## MnPd5 (Cmmm)
r2SCAN meta-GGA results
computed E_gap: 0.00 eV

## NbSe2 (niobium(IV) selenide) (P63/mmc)
r2SCAN+D3(BJ) results
cell volume per atom: 21.7 Å³ per atom
observed: NbSe2 (P-6m2): volume 22.24 Å³/atom (diffraction)

## Cs2LiGaF6 (Fm-3m)
HSE06+BSE results
E_b^exc of the direct-exciton ground state: 2.090 eV
energy of the first bright exciton: 6.690 eV
n(589 nm) with excitonic effects: 1.597

## Ba3ZrAl2O9 (P-3m1)
DFT (PBEsol) results
formation energy from the elements: -2.86 eV per atom

## Na3TeF (Pm-3m), +1.2% [111] uniaxial strain
r2SCAN+D4 results
static dielectric constant: 9.4

## CuAgSe4O10 (P-1)
r2SCAN+D3(BJ) results
maximum local spin moment: 0.610 μ_B

## Mg6GeO8 (Fm-3m)
HSE06 hybrid DFT results
computed minimum direct band gap: 6.211 eV

## Mg3HgS4 (P-43m), -2.25% [001] uniaxial strain
MS0 results
cell volume per atom: 23.3 Å³ per atom

## Zr3ON (R32)
HSE12 results
computed E_gap: 0.00 eV

## BeMg3TeS3 (R3m)
PBEsol+D3(BJ) results
remark: doubtful
hole eff. mass (directional harmonic avg.): 0.664 mₑ

## CaAu2In (Fm-3m)
r2SCAN meta-GGA results
bulk modulus B_0: 72 GPa

## CoBiS (Pmn21)
PET-OMat-S (machine-learned potential) results
formation energy from the elements: -0.18 eV per atom